{"compound": "Ba3NiRu2Ir3As6", "space_group": "F222, #22", "system": "under biaxial strain of +1.2% in the (100) plane", "method": "DFT-PBEsol", "electronic density of states near the Fermi level (within about 0.4 eV) [states/eV per atom]": 0.593, "strain energy Es [meV atom⁻¹]": 3.044, "average in-plane stress (tensile positive) [GPa]": 1.911}
{"compound": "RuIn2", "space_group": "P4/mmm, #123", "method": "LDA (VWN)+SOC", "electronic density of states near the Fermi level (within about 0.4 eV) [states/eV per atom]": 0.490}
{"compound": "SrRuNi3O8", "space_group": "R-3m, #166", "method": "SOGGA11", "electronic density of states near the Fermi level (within about 0.4 eV) [states/eV per atom]": 0.583, "spin polarisation of the electronic states near the Fermi level [%]": 24.74, "largest on-site spin moment [μ_B]": 1.314}
{"compound": "Ta11Cr", "space_group": "Cmmm", "method": "N12", "electronic density of states near the Fermi level (within about 0.4 eV) [states/eV per atom]": 1.246}
{"compound": "Mn2Pd3", "space_group": "I4/mmm, #139", "system": "↑↑↓ spin order", "method": "WC", "electronic density of states near the Fermi level (within about 0.4 eV) [states/eV per atom]": 0.525, "spin polarisation of the electronic states near the Fermi level [%]": -2.31, "largest on-site spin moment [μ_B]": 3.804, "energy relative to the solution from a ferromagnetic initial guess [meV per Mn atom]": -67.13, "measured": "Mn2Pd3 (phase not stated): ordered moment = 4.3 μB (for Mn, neutron diffraction)"}
{"compound": "C10H8Cl2AgI2N2", "space_group": "P-1, #2", "system": "under biaxial strain of -2.4% in the (001) plane", "method": "r2SCAN+D3(BJ)-ATM", "electronic density of states near the Fermi level (within about 0.4 eV) [states/eV per atom]": 0.109, "strain energy Es [meV atom⁻¹]": 1.256, "average in-plane stress (tensile positive) [GPa]": -0.664}
{"compound": "HfTi2PdNi3P4", "space_group": "Pm, #6", "system": "fixed HfTi2PdNi3As4 cell", "method": "DFT-r2SCAN", "electronic density of states near the Fermi level (within about 0.4 eV) [states/eV per atom]": 0.385, "modulus of rigidity (Hill average) [GPa]": 62.31, "Young's modulus (Voigt–Reuss–Hill average) [GPa]": 155.1, "Voigt-Reuss-Hill Poisson ratio ν_VRH": 0.244, "longitudinal wave speed cL in a polycrystal [km s⁻¹]": 5.279, "isotropic aggregate VS [km s⁻¹]": 3.070}
{"compound": "HgCd6S3Se4", "space_group": "R3m, #160", "method": "DFT-r2SCAN", "remark": "doubtful", "electronic density of states near the Fermi level (within about 0.4 eV) [states/eV per atom]": 0.249}
{"compound": "TaMo15", "space_group": "Pm-3m, #221", "system": "under biaxial strain of +1.5% in the (001) plane", "method": "r2SCAN+SOC", "electronic density of states near the Fermi level (within about 0.4 eV) [states/eV per atom]": 0.570}
{"compound": "Ba2SrZn3In9", "space_group": "Fmm2, #42", "method": "DFT-r2SCAN", "electronic density of states near the Fermi level (within about 0.4 eV) [states/eV per atom]": 0.316}
{"compound": "Ca2LaYIn4Si4", "space_group": "C2/m, #12", "method": "SOGGA11", "electronic density of states near the Fermi level (within about 0.4 eV) [states/eV per atom]": 0.371}
{"compound": "Y2Rh6Al3B", "space_group": "P-6m2, #187", "method": "mTASK", "electronic density of states near the Fermi level (within about 0.4 eV) [states/eV per atom]": 0.360}
{"compound": "AgGe2Te3", "space_group": "C2/c", "method": "DFT-HSE06", "electronic density of states near the Fermi level (within about 0.4 eV) [states/eV per atom]": 0.387}
{"compound": "Ta3WAl12", "space_group": "Immm", "system": "+3% biaxial strain in the (001) plane", "method": "SCAN", "electronic density of states near the Fermi level (within about 0.4 eV) [states/eV per atom]": 0.282}
{"compound": "CuO", "space_group": "Cmce, #64", "method": "rev-vdW-DF2", "electronic density of states near the Fermi level (within about 0.4 eV) [states/eV per atom]": 0.793}
{"compound": "Sn3Pt2Se10", "space_group": "P-3m1, #164", "method": "rev-vdW-DF2", "electronic density of states near the Fermi level (within about 0.4 eV) [states/eV per atom]": 0.186}
{"compound": "Pb3GeSi10", "space_group": "R3m, #160", "method": "DFT-PBEsol", "electronic density of states near the Fermi level (within about 0.4 eV) [states/eV per atom]": 0.167}
{"compound": "FeTl5Cd", "space_group": "Ama2, #40", "method": "DFT-r2SCAN", "electronic density of states near the Fermi level (within about 0.4 eV) [states/eV per atom]": 0.516, "spin polarisation of the electronic states near the Fermi level [%]": -24.35, "largest on-site spin moment [μ_B]": 2.975}
{"compound": "full-Heusler Co2FeSi", "method": "DFT (LDA)", "electronic density of states near the Fermi level (within about 0.4 eV) [states/eV per atom]": 1.187, "spin polarisation of the electronic states near the Fermi level [%]": -67.81, "largest on-site spin moment [μ_B]": 2.591, "measured": "ordered moment = 2.6 μB (L2_1 full Heusler, for Fe, 300 K, XMCD at L2)"}
{"compound": "Ni5Si", "space_group": "Cmmm", "system": "no spin", "method": "DFT-r2SCAN", "electronic density of states near the Fermi level (within about 0.4 eV) [states/eV per atom]": 1.138, "energy with respect to the ferromagnetically initialized state [meV per Ni atom]": 16.54}
{"compound": "ReNiSn", "space_group": "F-43m, #216", "method": "DFT-r2SCAN", "electronic density of states near the Fermi level (within about 0.4 eV) [states/eV per atom]": 0.494, "spin polarisation of the electronic states near the Fermi level [%]": 3.49, "largest on-site spin moment [μ_B]": 2.293}
{"compound": "C14H8AuP6O2", "space_group": "P-1, #2", "system": "at a pressure of 3 GPa", "method": "DFT (LDA)", "electronic density of states near the Fermi level (within about 0.4 eV) [states/eV per atom]": 0.094}
{"compound": "CoRh3Bi4P4", "space_group": "P1, #1", "method": "DFT-r2SCAN", "remark": "doubtful: the average over energy may be far from the value at the Fermi level itself, and can even change the other way", "electronic density of states near the Fermi level (within about 0.4 eV) [states/eV per atom]": 0.222}
{"compound": "GePb8C3", "space_group": "P3m1, #156", "system": "under biaxial strain of +1% in the (0001) plane", "method": "DFT (LDA)", "electronic density of states near the Fermi level (within about 0.4 eV) [states/eV per atom]": 0.421}
{"compound": "YRu4Pb6", "space_group": "I-42m", "system": "on the lattice of YRu4Sn6", "method": "AM05", "electronic density of states near the Fermi level (within about 0.4 eV) [states/eV per atom]": 0.623}
{"compound": "Sb3Te4", "space_group": "P63/m, #176", "system": "fixed Sb3Se4 cell", "method": "DFT-HSE06", "electronic density of states near the Fermi level (within about 0.4 eV) [states/eV per atom]": 0.393}
{"compound": "TiWSi4", "space_group": "P4/nmm, #129", "method": "DFT-r2SCAN", "electronic density of states near the Fermi level (within about 0.4 eV) [states/eV per atom]": 0.346}
{"compound": "Cd4Ag4Bi3Sb", "space_group": "I4mm, #107", "method": "rMS-RPBEl", "electronic density of states near the Fermi level (within about 0.4 eV) [states/eV per atom]": 0.330}
{"compound": "Mg4NiRhCo2Sb4", "space_group": "I222", "method": "DFT-PBEsol", "electronic density of states near the Fermi level (within about 0.4 eV) [states/eV per atom]": 0.609, "spin polarisation of the electronic states near the Fermi level [%]": -7.77, "largest on-site spin moment [μ_B]": 0.826}
{"compound": "TaNb2Mo2W6", "space_group": "Cm", "system": "-3% biaxial strain in the (100) plane", "method": "DFT-r2SCAN", "electronic density of states near the Fermi level (within about 0.4 eV) [states/eV per atom]": 0.419, "strain energy Es [meV atom⁻¹]": 46.34, "average in-plane stress (tensile positive) [GPa]": -15.63}
{"compound": "NbVS2Se2", "space_group": "P-3m1, #164", "system": "nonmagnetic calculation", "method": "LDA (VWN)", "electronic density of states near the Fermi level (within about 0.4 eV) [states/eV per atom]": 0.633}
{"compound": "Co6NiTa2V2", "space_group": "P3m1", "method": "DFT-PBEsol", "electronic density of states near the Fermi level (within about 0.4 eV) [states/eV per atom]": 0.928}